DFT results

According to MS0, BaSrMgMoO6 (F-43m) (remark: doubtful) has a hole conductivity effective mass (directional harmonic mean) of 1.472 m_0.
At the DFT-r2SCAN level, hexagonal ZnS (P6_3mc, No. 186) shows a volume of 19.6 Å^3/atom. As measured, it has a volume of 19.78 Å³/atom (16-layer polytype, diffraction).
At the DFT (LDA) level, tetragonal La2PdZnAs2O2 (P-4m2, No. 115) (+0.8% uniaxial strain along [100]) shows a calculated electronic band gap of 0.00 eV.
At the r²SCAN+SOC level, monoclinic Zn3Ge3P3SbAs2 (Cm, No. 8) (remark: doubtful: it includes the strain energy of another functional's geometry) shows a mixing enthalpy with respect to R3m ZnGePAs and R3m ZnGePSb of 0.657 meV/atom.
According to DFT-HSE06, monoclinic Sc2AgF8 (C2/m, No. 12) has a calculated electronic band gap of 0.00 eV.
At the HLE17 level, rhombohedral K3SbS3 (R3m, No. 160) (remark: doubtful) shows an electron effective mass of 1.93 m_0.
According to DFT-HSE06, orthorhombic SnO (Pca2_1, No. 29) (at 2 GPa) has a calculated E_g^dir of 2.776 eV. Experimentally, SnO (P4/nmm) at ambient pressure has a smallest direct gap of 2.27 eV.
At the DFT-r2SCAN level, MoSi2-type Zr2Pd (I4/mmm) shows a lowest zone-center optical phonon frequency (negative if imaginary) of 116.0 1/cm, a basal-plane resistivity due to electron-phonon scattering at room temperature of 19.08 uOhm cm, a ρ_ph(300 K) along c of 22.47 uOhm cm, an electron-phonon coupling constant λ of 0.406 and an electron mean free path at room temperature of 7.737 nm.